Simulation summary

| Formula | Space group | System | Theory | Result | expt. |
|---|---|---|---|---|---|
| W₂FePt₉ | P4/mmm | - | BLYP | net spin moment 0.21 μB/atom | - |
| C₃H₆N₁₀Se₃ | P1 | P = 2 GPa | r2SCAN+D3(BJ) | calculated E_g (direct) 0.505 eV | - |
| CsPbBr3 | R-3c | - | mBEEF | calculated E_g (direct) 2.402 eV | - |
| Pt₄Se | P4̄2₁c | - | DFT (PBEsol) | density of states within about 0.4 eV of the Fermi energy 0.613 states/eV per atom | - |
| CsKCdPb | Ama2 | - | PET-OMat-S (machine-learned potential) | volume per atom 45.6 Å^3/atom | - |
| A15 Mo₃Al | Pm3̄n | uniaxial strain ε = +1% along [111] | r2SCAN meta-GGA | calculated electronic band gap 0.00 eV | unstrained Mo3Al (Pm-3n): band gap = 0 eV (a metal, no gap) |
| Ta₂CoAl₃ | R3̄m | - | r2SCAN meta-GGA | lattice constant a 5.063 Å; c 11.78 Å; ρ 9.561 g/cm³; average nearest-neighbour interatomic distance 2.591 Å | - |
| IrPt4Ag3 | P3m1 | - | PET-OMat-S (machine-learned potential) | volume per atom 16.1 Å^3/atom | - |